| formula | space group | functional | ΘD [K] | observed |
|---|---|---|---|---|
| zinc-blende GaSb | F-43m | HSE06+D3 | 279 | Debye temperature 266 K |
| Si | - | B3LYP | 668 | Debye temperature 658 K (diamond) |
| Ge3NiY | Cmmm | B3LYP | 364 | Debye temperature 236 K (from the heat capacity, on a single crystal) |
| cubic F2Sr | Fm-3m | HSE06 | 372 | Debye temperature 380 K (from elastic constants, ultrasonic elastic constants at low temperature) |
| InP | - | r²SCAN0 | 318 | Debye temperature 420 K (cubic, 300 K) |
| BrNaO3 | P213 | HSE06+D3 | 328 | Debye temperature 247 K |
| hexagonal close-packed Tc | - | B3LYP | 447 | Debye temperature 422 K (hexagonal) |
| DyCuGe | P63mc | r²SCANh | 323 | - |
| TeZn | - | HSEsol | 232 | Debye temperature 226 K (sphalerite, 0 K) |
| antifluorite GeMg2 | Fm-3m | B3LYP | 456 | Debye temperature 363 K (300 K) |
| alpha-Bi | - | HSEsol | 144 | Debye temperature 119 K (low-temperature value) |
| hcp Y | P63/mmc | r²SCAN0 | 287 | Debye temperature 245 K (hcp, from elastic constants) |
| beta-Mg2Si | - | PBE0 | 595 | Debye temperature 578 K (from elastic constants, from measured elastic constants) |
| hexagonal B2Re | - | HSEsol | 774 | Debye temperature 731 K (hexagonal B2Re type, 295 K, from elastic constants, resonant ultrasound spectroscopy) |
| rutile CrO2 | P42/mnm | HSE06 | 830 | - |
| rock-salt RbCl | Fm-3m | HSEsol | 176 | Debye temperature 165 K |